Calculations on ZrSi2C3 in I-4m2 with r2SCAN yield an electron band mass of 0.29 m0.
Calculations on SnTi2CGe2 in I-4m2, no. 119 with PBEsol yield a D_calc of 5.043 g cm⁻³, an average distance from each atom to its closest neighbor of 2.305 angstrom, a length of lattice vector a of 3.743 angstrom, a c-axis length of 17.47 angstrom and a mean distance between the titanium site and the 2 closest atoms of 2.015 angstrom.
Calculations on GaAl2N3 in Imm2, no. 44 with LDA yield a calculated bandgap energy of 3.28 eV. When GaAl2N3 (alloy, P63mc) is measured, the band gap is 4.87 eV (film, optical transmittance and reflectance).
With MACE-MPA-0+D3(BJ) (machine-learned potential), we obtain for chalcopyrite cadmium germanium diarsenide a volume per atom of 25.3 Å³/atom.